DFT results

As measured, K2SnCl4·H2O (Pnma) has a volume of 22.12 Å³/atom (100 K, diffraction). With r2SCAN, we obtain for K$_{2}$SnCl$_{4}$·H$_{2}$O (Pnma) an average volume per atom of 22.8 Å^3/atom. With r²SCAN+U, we obtain for the cerium titanium oxide Ce$_{2}$Ti$_{2}$O$_{7}$ (Fd$\bar{3}$m) an average volume per atom of 12.7 Å^3/atom. Calculations on intermetallic Y$_{2}$Rh$_{3}$Al (R$\bar{3}$m) with r2SCAN yield an average volume per atom of 17.8 Å^3/atom. Calculations on the rubidium potassium neptunium fluoride Rb$_{2}$KNpF$_{8}$ (I$\bar{4}$m2) with r²SCAN+U yield an average volume per atom of 18.4 Å^3/atom. With r²SCAN+rVV10, we obtain for intermetallic RbNa$_{2}$Bi (Pmmn) an average volume per atom of 37.2 Å^3/atom. With r2SCAN, we obtain for intermetallic La$_{3}$Mg$_{2}$Ag$_{3}$In (Amm2) an average volume per atom of 26.1 Å^3/atom. Calculations on Ni$_{2}$GeP (Pbcm) with r2SCAN yield an average volume per atom of 13.0 Å^3/atom. With r2SCAN, we obtain for the yttrium ruthenium rhodium boride YRuRh$_{2}$B (P4/mmm) an average volume per atom of 14.6 Å^3/atom. Calculations on intermetallic Ba$_{3}$SrCu (P2$_{1}$/m) with r2SCAN yield an average volume per atom of 50.3 Å^3/atom. With r2SCAN, we obtain for intermetallic Mg$_{3}$RuPt$_{12}$ (P4/mmm) an average volume per atom of 15.1 Å^3/atom. Calculations on TaV2W3 (P4/mmm) with r2SCAN yield an average volume per atom of 15.2 Å^3/atom. With r2SCAN, we obtain for the copper iridium sulfide CuIrS$_{4}$ (P2$_{1}$/c) an average volume per atom of 15.8 Å^3/atom.